Calculated properties

[PBE] LaNi2SiSn [I4mm], (100) surface, 4.3 Å film: electron work function = 3.66 eV
[PBEsol] PdPtSi2 [Pmn21], (100) surface, 5.3 Å film: electron work function = 4.78 eV
[PBEsol] FeB-type TiSi [Pnma], (001) surface, 5.0 Å film: electron work function = 4.35 eV
[r2SCAN] NaTl-type LiZn [Fd-3m], (111) surface, 3.6 Å film: electron work function = 2.93 eV
[PBE] NiP (nickel monophosphide) [Pbca], (010) surface, 10.3 Å film: electron work function = 5.14 eV
[LDA] CoFe [Pm-3m], (110) surface, 15.6 Å film: electron work function = 5.24 eV
[PBE] N3TaW2 [P-62c], (10-10) surface, 13.0 Å film: electron work function = 4.35 eV
[r2SCAN] FeSTe [Pmn21], (010) surface, 9.7 Å film (remark: doubtful): electron work function = 5.11 eV
[r2SCAN] CHfN2Ti2 [Imm2], (010) surface, 8.7 Å film: electron work function = 2.90 eV
[PBEsol] Al2NiRu [P4/mmm], (110) surface, 8.4 Å film: electron work function = 4.89 eV
[PBE] Co5Fe2 [C2/m], (100) surface, 3.9 Å film: electron work function = 4.48 eV
[PBE] TiAl (titanium aluminide) [P-6m2], (11-20) surface, 8.5 Å film: electron work function = 3.43 eV
[PBE] LuZrSb [I4/mmm], (100) surface, 4.3 Å film: electron work function = 3.68 eV
[r2SCAN+rVV10] CoSi4Ti [Amm2], (010) surface, 6.9 Å film: electron work function = 4.69 eV
[PBEsol] B20 cobalt monosilicide, (001) surface, 6.6 Å film: electron work function = 4.58 eV; vs experimental value: CoSi (P213): work function 4.87 eV (polycrystal)
[LDA] CNTi2 [R-3m], (11-20) surface, 7.5 Å film: electron work function = 3.94 eV
[PBE] HfPtSi [Pnma], (001) surface, 11.3 Å film: electron work function = 4.11 eV
[r2SCAN+D3(BJ)] NbS8Ta3 [P-3m1], freestanding sheet, 2 layers: electron work function = 5.27 eV
[vdW-DF-C09] IrNiSi2 [Pmn21], (100) surface, 3.5 Å film: electron work function = 4.57 eV
[RPBE] AgCo, slab model of the (11-20) surface, about 8 Å thick, with Pd for the outermost Ag: electron work function = 4.35 eV
[PW91] HfSi2Ti [P21/m], (110) surface, 15.1 Å film: electron work function = 3.08 eV
[PBE] beta-nickel diarsenide, (100) surface, 9.3 Å film: electron work function = 4.53 eV
[PBE] L12 LaPd3 [Pm-3m], (111) surface, 9.6 Å film: electron work function = 3.52 eV
[PBEsol] CuBiOTe [P4/nmm], (100) surface, 4.0 Å film: electron work function = 3.70 eV
[PBE+SOC] RuSc, slab model of the (110) surface, about 9 Å thick: electron work function = 3.98 eV
[PBE] C7Si [P3m1], (11-20) surface, 4.0 Å film: electron work function = 4.99 eV
[PBEsol] InN2Sc, slab model of the (110) surface, about 9 Å thick ({100} on the underlying cubic axes), with Y for the outermost Sc: electron work function = 3.36 eV
[PBEsol] NbSi4Ti [Amm2], (010) surface, 5.3 Å film: electron work function = 4.60 eV
[PBEsol] hafnium nickel tin half-Heusler, (110) surface, 10.8 Å film: electron work function = 4.32 eV
[PBE] SSeTa4 [P4mm], freestanding sheet, 2 layers (remark: doubtful): electron work function = 3.65 eV
[r2SCAN] orthorhombic palladium diselenide [Pbca], (100) surface, 9.5 Å film: electron work function = 5.01 eV; vs experimental value: PdSe2 (puckered pentagonal layered, Pbca): work function 4.88 eV (film, 20 layers, Kelvin probe force microscopy)
[PBEsol] C3Ga3In [P-6m2], (11-20) surface, 6.9 Å film: electron work function = 4.52 eV